Tl₄PbTe₃ (I4/mcm) | HSEsol | volume per atom: 31.5 Å3/atom; vs expt.: volume 31.96 Å³/atom (diffraction)
Zn₂In₂S₅ (R3m) | revTPSS | a: 3.886 angstrom | c-axis length: 45.758 angstrom; vs expt.: a = 3.85, c = 46.27 Å (IIIa, 300 K)
manganese metasilicate clinopyroxene | optB86b-vdW | volume per atom: 11.6 Å3/atom; vs expt.: volume 11.39 Å³/atom (diffraction)
InNbO4 (P2/c) | r²SCAN+D3 | B_0: 184 GPa; vs expt.: bulk modulus 179 GPa (powder, synchrotron X-ray diffraction under pressure)
KOH (potassium hydroxide) (P2₁/c), at the r²SCAN equilibrium geometry | RPA | enthalpy of formation: -1.45 eV atom⁻¹; vs expt.: KOH (P21/m): formation enthalpy -424.7 kJ/mol (298 K)
rock-salt ZrN (Fm-3m) | r²SCANh | volume per atom: 12.0 Å3/atom; vs expt.: volume 11.99 Å³/atom (diffraction)
Cr₂O₃ (chromia) (R3̄c) | RPBE (remark: of the electrons alone, at long wavelengths) | refractive index: 3.04 | refractive index anisotropy (Δn): 0.118; vs expt.: refractive index 2.5 (at 671 nm)
hexagonal yttrium indium oxide (P6₃cm) | RPBE | low-frequency dielectric constant: 15.3; vs expt.: static permittivity 10 (hexagonal, 298 K, impedance analysis)
sillenite bismuth silicon oxide | r²SCAN+D3 | volume per atom: 15.5 Å3/atom; vs expt.: volume 15.63 Å³/atom (diffraction)
La₂O₂Te (lanthanum oxytelluride) (I4/mmm), at the r²SCAN equilibrium geometry | HSE06 hybrid DFT | computed direct band gap: 3.06 eV
cubanite (CuFe2S3) (Pnma) | DFT-LDA (remark: it relaxed far from the starting structure) | C33: 179 GPa | C44: 39.6 GPa | C66: 40.6 GPa
EuRu₄Sb₁₂ (Im3̄) | HSE06+D3 | volume per atom: 22.5 Å3/atom
diamond cubic Si (Fd-3m) | optB88-vdW | shear modulus of a randomly oriented polycrystal: 63.6 GPa | E_iso: 154 GPa | ν (polycrystalline): 0.210 | C11: 153 GPa | C12: 56.0 GPa | C13: 56.0 GPa; vs expt.: shear modulus 64.1 GPa, Young's modulus 169 GPa (single crystal, bulk crystal), Poisson's ratio 0.22 (298 K), C11 166 GPa (single crystal, 300 K), C12 63 GPa (single crystal), C13 63.9 GPa (single crystal, literature standard; sample axes, axes 1 and 2 not cube axes)
tetragonal potassium bifluoride | DFT (PBEsol) | c-axis length: 6.757 angstrom; vs expt.: a = 5.67, c = 6.81 Å (diffraction)
Ag₅SbS₄ (Cmc2₁) | PBE0 | a: 7.770 angstrom | unit-cell edge length b: 12.522 angstrom | c-axis length: 8.988 angstrom; vs expt.: a = 7.833, b = 12.458, c = 8.527 Å (diffraction, on the paper's own axes)
CrSi (P213) | rev-vdW-DF2 | total magnetic moment per atom: 0.00 μB/atom